Simulation summary

| Formula | Space group | System | Method | Remark | Result | lab value |
|---|---|---|---|---|---|---|
| ordered Ga0.2Al0.8As (010) surface | Cm | 6.0 Å thin film | GGA-PBEsol | - | γ_surf 0.83 J m⁻² | - |
| NaBiH6 | R-3 | -1.5% biaxial strain in the (0001) plane | PBE+D3(BJ) | - | DOS within ~0.4 eV of EF 0.071 states/eV per atom | - |
| CaMgF4 | Cmmm | (010) surface, 3.6 Å film | PBE+D3 | - | CBM depth below vacuum 3.17 eV | - |
| skippenite (Bi2Se2Te) | - | two-dimensional (2D) nanosheet, thickness of 3 layers | PBE+D3(BJ) | - | IP 5.45 eV | - |
| orthorhombic GeS | Pnma | - | GGA-PBE | doubtful | hole eff. mass (directional harmonic avg.) 0.499 m_0 | hole mass 1.59 m_e (orthorhombic layered, along b, 77 K, ARPES) |
| PtCrSb2 | - | slab model of the (10-10) surface, thickness of about 7 Å, with substitution of the outermost Sb by As | GGA-PBEsol | - | electron work function 4.89 eV | - |
| ordered AlSb0.25As0.75 | P-42m | substitutional silicon impurity at the aluminum site (SiAl), 3.12% Si doping, +1.5% biaxial strain in the (001) plane | GGA-PBEsol | - | unit-cell edge length a 5.891 angstrom; unit-cell parameter c 5.679 angstrom; average bond length at the dopant site (4 nearest neighbors) 2.470 angstrom; relative variation of the volume per atom -0.359 % | - |
| TiGeSi (110) surface | C2/c | 7.6 Å thin film | r²SCAN | doubtful: it includes the strain energy of another functional's geometry | γ_surf 1.97 J m⁻² | - |
| Be2ZnCdO4 | Pm | - | r²SCAN | doubtful: it includes the strain energy of another functional's geometry | ΔH_mix relative to BeZnO2 (Pmn21) and BeCdO2 (Pmn21) 39.97 meV/atom | - |
| rutile VO2 (100) surface | P42/mnm | 6.9 Å thin film | PBE+U | doubtful: it includes the strain energy of another functional's geometry | γ_surf 0.44 J m⁻² | - |
| zinc-blende ZnS | F-43m | substitutional gallium impurity at the zinc site (GaZn), 1/16 substitution | r²SCAN | - | unit-cell edge length a 5.414 angstrom; average bond length at the dopant site (4 nearest neighbors) 2.466 angstrom; relative variation of the volume per atom 1.657 % | - |
| ZrSiC2 | P63mc | (11-20) surface, 8.2 Å film | PET-OMat-S (machine-learned potential) | doubtful: the cells may differ in a second way, such as a distortion that only some of them made, so their differences needn't come from the stated change | γ_surf 0.90 J m⁻² | - |